NaLaSe2 (R-3m): theory against experiment

Lattice constant c: calculated: hybrid DFT (HSE06) 20.84 Å; DFT (PBEsol) 20.47 Å; DFT (r2SCAN) 20.74 Å | experiment: 20.808 Å (powder X-ray diffraction); 20.79 Å (α-NaFeO2 type, hexagonal axes)
Lattice constant a: calculated: DFT (r2SCAN) 4.371 Å; DFT (PBEsol) 4.329 Å; hybrid DFT (HSE06) 4.364 Å | experiment: 4.348 Å (α-NaFeO2 type, hexagonal axes); 4.35 Å (powder X-ray diffraction)